Simulation summary

When rhombohedral NaGaIn2Cl6 (R-3, #148) is calculated with DFT-PBEsol, the polycrystalline shear wave velocity is 1.308 km/s and the elastic-constant Debye temperature TD is 149.2 K.

When cubic antiperovskite Ni3CuN is calculated with DFT-HSE06 (remark: without LO-TO splitting), the maximum zone-center phonon frequency (no LO-TO splitting) is 405 cm^-1.

When trigonal Ti2SSe2Te (P3m1, #156) is calculated with r²SCAN+rVV10, the ρ is 5.042 g/cm³, the nearest-neighbor distance averaged over all atoms is 2.540 angstrom, the a-axis lattice constant is 3.556 angstrom, the lattice constant c is 12.43 angstrom and the mean bond length between the Ti site and its 6 nearest neighbours is 2.574 angstrom.

When rhombohedral InSbO3 (R3m, #160) is calculated with DFT (LDA), the elastic-constant Debye temperature TD is 287.4 K.

When TiCoGe (P-62m) (+1.2% biaxial strain in the (0001) plane) is calculated with WC, the net magnetic moment μ is 0.12 μ_B/atom.

We ran MS0 on trigonal MgBeZn4S6 (P3m1, #156) and found that its E_form is -0.98 eV per atom.

We ran DFT-r2SCAN on monoclinic Cs2TeSOF4 (Cm, #8) and found that its mean atomic volume is 22.7 Å³ per atom.

When orthorhombic Tl2O2ClI (Pmm2, #25) is calculated with r²SCAN+D3(BJ), the a-axis lattice constant is 3.839 angstrom, the lattice parameter b is 4.163 angstrom, the lattice constant c is 8.858 angstrom, the ρ is 7.075 g/cm³, the nearest-neighbor distance averaged over all atoms is 2.401 angstrom and the mean interatomic distance between iodine and its 2 nearest neighbouring atoms is 2.907 angstrom.

We ran DFT-HSE06 on rhombohedral NbWCuAl3 (R3m, #160) and found that its calculated band gap is 0.00 eV.

When hexagonal W2AlC (P63/mmc, #194) (ε_biax = -1.5% in the (10-10) plane) is calculated with DFT-r2SCAN (remark: without LO-TO splitting), the maximum zone-center phonon frequency (no LO-TO splitting) is 706 cm^-1.

When tetragonal Ca2TeF2 (I4/mmm, #139) is calculated with DFT-HSE06 (remark: doubtful: it includes the strain energy of another functional's geometry), the E_form is -3.14 eV per atom.

We ran DFT-PBEsol on tetragonal Na2BaS2 (I4/mmm, #139) (remark: doubtful) and found that its me* is 0.57 m0.

We ran rMS-RPBEl on orthorhombic Fe2Co4NiPtB4 (Amm2, #38) and found that its density of states N(E) averaged over approximately EF ± 0.4 eV is 0.542 states/eV per atom, its spin polarization around the Fermi energy is -48.71 % and its maximum spin magnetic moment on a single atom is 2.612 Bohr magnetons.

When tetragonal ScTi2RuN (I4/mcm, #140) is calculated with DFT-r2SCAN, the ρ is 5.959 g/cm³, the nearest-neighbor distance averaged over all atoms is 2.220 angstrom, the a-axis lattice constant is 5.649 angstrom, the lattice constant c is 8.934 angstrom and the mean bond length between the Ru site and its 8 nearest neighbours is 2.751 angstrom.

When trigonal In5AlP4Sb2 (P3m1, #156) (+0.75% [1-100] uniaxial strain) is calculated with GAM (remark: without LO-TO splitting), the maximum zone-center phonon frequency (no LO-TO splitting) is 412 cm^-1.

When NaBiS2 (R-3m) is calculated with DFT-HSE06, the calculated band gap is 2.10 eV. Measurements on NaBiS2 (alloy, Fm-3m) find a band gap of 1.4 eV (nanostructure, optical absorption).